[HSE06@PBE] rhombohedral ordered NaTa₀.₅Nb₀.₅O₃ (R3), +1.5% equibiaxial strain in (0001): computed minimum direct energy gap = 4.522 eV
[DFT (LDA)] trigonal Al₂NP (P3m1), pressure: 15 GPa: a = 3.310 Å, lattice constant c = 5.584 Å, density = 3.100 g/cm^3, mean nearest-neighbor separation = 1.957 Å, minimum first-shell coordination distance d_min of P = 2.176 Å, d_max from P to its first coordination shell = 2.264 Å
[PBE+D3(BJ)] rhombohedral InS (R3m): frequency of the lowest Γ-point optical mode (negative values denote imaginary frequencies) = 47.03 cm⁻¹
[DFT-PBE] tetragonal Ni₉Sn₂Sb (I4/mmm), uniaxial [100] strain of +3%, laterally clamped: total energy per atom referenced to zero strain = 7.624 meV/atom, applied uniaxial stress (σ > 0 for tension) = 6.219 GPa
[DFT-PBE] rhombohedral NdLa (R3̄m), +1.5% equibiaxial strain in (0001): a = 3.737 Å, lattice constant c = 17.95 Å, density = 6.496 g/cm^3, mean nearest-neighbor separation = 3.689 Å, minimum first-shell coordination distance d_min of La = 3.689 Å, d_max from La to its first coordination shell = 3.737 Å
[revTPSS] rutile TiO2 (P42/mnm) (remark: doubtful: it includes the strain energy of another functional's geometry): energy per atom referenced to the C2/m structure = -5.11 meV/atom
[rev-vdW-DF2] trigonal PbGeCSi (P3m1), pressure: 1.5 GPa: atomic volume = 20 Å³ per atom
[DFT-r2SCAN] TaTeSe, nanosheet: ΔEf = -0.6 eV per atom
[DFT-PBE] 3C-SiC (F4̄3m), +1.5% equibiaxial strain in (110): frequency of the lowest Γ-point optical mode (negative values denote imaginary frequencies) = 742.5 cm⁻¹, mean electronic dielectric constant ε∞ = 7.039, directionally averaged long-wavelength refractive index = 2.653 [experiment: unstrained SiC (F-43m): electronic permittivity 6.52; unstrained SiC (cubic, F-43m): refractive index 2.65 (at 589 nm)]
[DFT-PBE] PbAuOF (P4/nmm): ΔEf = -0.8 eV per atom
[DFT-PBEsol] tetragonal NaGdTi₂O₆ (I4̄2m): hole conductivity effective mass (directional harmonic mean) = 0.995 mₑ, maximum atom-resolved spin moment = 6.778 μ_B
[DFT-PBEsol] cubic Na₃TaSe₄ (I4̄3m): mean electronic dielectric constant ε∞ = 5.708, directionally averaged long-wavelength refractive index = 2.389, linear birefringence (e-ray index minus o-ray index) = 0.000